Simulation summary

## monoclinic Ga3AlN4 (Cm)
HSE results
theoretical band gap Eg: 3.7 eV
lab value: Al0.25Ga0.75N (alloy, amorphous): optical gap 4.1 eV (film, from transmission cutoff near 300 nm, UV-visible transmission)

## triclinic Ag2Te4O11 (P-1)
HSE results
theoretical band gap Eg: 2.9 eV

## trigonal Te (P3121)
HSE results
theoretical band gap Eg: 0.6 eV
lab value: band gap 0.34 eV (crystalline Te)

## tetragonal Ba2Nb5O9 (P4/mmm)
r2SCAN+rVV10 results
theoretical band gap Eg: 0.0 eV

## monoclinic Mg2ZnTe3 (Cc)
HSE results
theoretical band gap Eg: 2.9 eV

## monoclinic NpTaO4 (C2/c)
HSE results
theoretical band gap Eg: 2.2 eV

## hexagonal SrIn2P2 (P63/mmc)
HSE results
theoretical band gap Eg: 0.9 eV

## monoclinic Li60Ta11NbO60 (C2/m)
HSE results
theoretical band gap Eg: 5.2 eV

## defect chalcopyrite CdAl2Se4 (I-4)
HSE results
theoretical band gap Eg: 3.1 eV
lab value: band gap 3.08 eV (13 K, optical energy gap)

## rhombohedral Ta6V7 (R-3m)
r²SCAN results
theoretical band gap Eg: 0.0 eV

## Sc2GeSe4 (Fd-3m)
HSEsol results
theoretical band gap Eg: 1.2 eV

## tetragonal LaPt2Ge3 (I4/mmm)
r²SCAN results
theoretical band gap Eg: 0.0 eV

## monoclinic CrV2O5 (C2/c)
HSE results
theoretical band gap Eg: 1.2 eV

## monoclinic Pb2GeS4 (P21/c)
an optimally tuned hybrid with spin-orbit coupling results
theoretical band gap Eg: 2.7 eV
lab value: band gap 2.29 eV (α, monoclinic)

## MgGeAs2 (I-42d)
HSE results
theoretical band gap Eg: 1.4 eV

## monoclinic Ba16Mn7VO32 (Cm)
r2SCANh results
theoretical band gap Eg: 1.7 eV

## AgSn12Si16P3 (P1)
HSE results
theoretical band gap Eg: 0.2 eV

## orthorhombic BaSm2CoO5 (Immm)
r2SCAN+U results
remark: 4f levels left out
theoretical band gap Eg: 2.3 eV

## orthorhombic Cd2ZnTe3 (Imm2)
r2SCAN+rVV10 results
theoretical band gap Eg: 1.3 eV

## monoclinic LiSrGaN2 (P21/c)
HSE results
theoretical band gap Eg: 3.1 eV

## Tb3GaTe2 (C2/m)
HSE results
remark: 4f levels left out
theoretical band gap Eg: 0.0 eV

## cubic CsWN2 (Fd-3m)
r2SCANh results
theoretical band gap Eg: 0.0 eV

## rhombohedral MgCu5 (R32)
r²SCAN results
theoretical band gap Eg: 0.0 eV

## monoclinic Zn3TeS2 (Cc)
DD-r2SCANH with spin-orbit coupling results
theoretical band gap Eg: 3.0 eV